tetragonal Al2 K1 Te4 Tl1 [I-4] | DFT-r2SCAN | volume 35.7 Å³/atom
rhombohedral tungsten disulfide [R-3m] | r²SCAN+D4 | volume 19.0 Å³/atom; vs experiment: WS2 (R3m): volume = 17.74 Å³/atom (diffraction)
cubic Hf1 Ru2 Ta1 [Fm-3m] | DFT-r2SCAN | volume 16.2 Å³/atom
monoclinic B4 Nd3 O12 Y1 [Pm] | DFT-r2SCAN | volume 11.5 Å³/atom
TlI3 [C2/m] | r²SCAN+rVV10 | volume 41.7 Å³/atom
GaSe [R3m] | DFT-HSE06 | volume 27.8 Å³/atom; vs experiment: GaSe (P63/mmc): volume = 24.13 Å³/atom (diffraction)
orthorhombic Be1 F4 Mg1 [Cmcm] | DFT-r2SCAN | volume 10.5 Å³/atom
orthorhombic Ca1 Pt1 Si3 [Cmmm] | DFT-r2SCAN | volume 18.5 Å³/atom